compound, space group, case, theory, result, measured
tetragonal SrNbNO2, P4mm, same cell size and shape as BaNbNO2, PBEsol+DMFT, largest lasting magnetic moment of any d shell in the paramagnetic regime 0.029 μ_B; largest instantaneous d-electron local moment 1.458 μ_B, -
trigonal ordered Mg0.5Cd0.5S, P3m1, -, r²SCAN, mean atomic volume 24.0 Å^3/atom, -
rhombohedral ZrNbC2, R3m, -, PBEsol, Debye temperature ΘD from the average sound velocity 565.3 K, -
1T-PdTe2, -, -, AM05, mean atomic volume 24.3 Å^3/atom, "volume = 23.90 Å³/atom (113 K, diffraction)"
tetragonal ZrRh2Au, P4/mmm, -, PET-OMat-S (machine-learned potential), lowest optical phonon frequency at Γ (imaginary shown as negative) 120.8 1/cm, -
cubic CaNbO3, -, -, MACE-MPA-0 (machine-learned potential), bulk elastic modulus 191 GPa, -
rhombohedral SrZnO2, R-3m, under biaxial strain of +2.4% in the (0001) plane, r²SCAN, mean atomic volume 19.6 Å^3/atom, unstrained SrZnO2 (Pnma): volume = 13.90 Å³/atom (diffraction)
monoclinic Zr2RuGe, P2_1/m, -, SevenNet-0 (machine-learned potential), lowest optical phonon frequency at Γ (imaginary shown as negative) 61.75 1/cm, -